Calculations on a (110)-oriented surface of 3C-SiC (13.9 Å layer with hydrogen surface passivation) with DFT-PBEsol yield a distance between the film's outermost nuclei other than H of 12.30 Å and a shortest distance between two atoms other than H of 1.868 Å.
With DFT-PBEsol, we obtain for Mn$_3$Sn in P6$_3$/mmc a volume of 13.2 Å³ per atom.
Calculations on a (110)-oriented surface of LiAlF$_4$ in P$\bar{4}$3m (thickness t = 8.8 Å) with DFT-PBEsol yield an ionization energy of 9.65 eV.
With DFT-PBE, we obtain for SnGeSi$_6$O$_{16}$ in C2/m a density of 4.853 g/cm³, a mean distance to the nearest neighbour of 1.813 Å, a lattice constant a of 8.638 Å, a lattice constant b of 5.589 Å, a lattice constant c of 9.704 Å and a β of the conventional cell of 115.9 °.
Calculations on Na$_3$LiC$_2$O$_6$ in Cm with MACE-MPA-0 (machine-learned potential) yield a volume of 12.4 Å³ per atom.
In the lab, the (110) surface of GaAs (F-43m) shows an ionisation energy of 5.47 eV ((110) face, 300 K, photoelectric threshold). With HSE06@PBE, we obtain for a (110)-oriented surface of GaAs (thickness t = 6.0 Å) an ionization energy of 5.34 eV.
Calculations on Al$_3$GaH$_{12}$ in R$\bar{3}$m with DFT-PBEsol yield a longitudinal speed of sound in a polycrystal of 7.131 km/s, a transverse speed of sound in a polycrystal of 4.587 km/s and an elastic Debye temperature of 661.6 K.
Calculations on a (10$\bar{1}$0)-oriented surface of TaMoN$_2$ in P$\bar{3}$m1 (thickness t = 9.9 Å) with DFT-PBE yield a density of states within about 0.2 eV of the Fermi level of 0.386 states/eV per atom.
Calculations on Al$_3$As$_2$P in Cc with DFT-r2SCAN (remark: doubtful: it includes the strain energy of another functional's geometry) yield a formation energy of -0.67 eV per atom.
Calculations on KSbO3 in R-3 with DFT-PBE yield an electron effective mass of 0.45 electron masses.
Experiment gives GeS (Pnma) a volume of 20.48 Å³/atom (diffraction). With rev-vdW-DF2, we obtain for alpha-GeS a volume of 20.9 Å³ per atom.
Calculations on GeSi3 in R3m with HSE06@PBE yield a computed band gap of 1.10 eV.
With GLLB-SC, we obtain for an atomically thin sheet of In$_2$SeS in P3m1 (2 monolayers) a hole mass (harmonic mean over directions) of 2.656 m_e.
Calculations on As$_\text{Te}$ (site 1 of 2) in In$_3$GaTe$_2$Se$_2$ in P3m1 (substituted fraction x = 1/8) with PBE+D3(BJ) (remark: doubtful: the moment doesn't fit the electron count, so bands are partly filled on this k-mesh) yield a net spin moment of the cell of 0.783 μB and a largest spin moment on one atom of 0.062 μB.
With DFT (LDA), we obtain for Vac$_\text{Si}^{×}$ (site 2 of 2) in MoSiC$_2$ in P3m1 (32 atoms per supercell, pure elements as reference) (remark: doubtful: it includes the strain energy of another functional's geometry) a formation energy of 6.59 eV.
Calculations on BaSrSi12 in Amm2 with DFT (LDA) yield a volume of 18.9 Å³ per atom.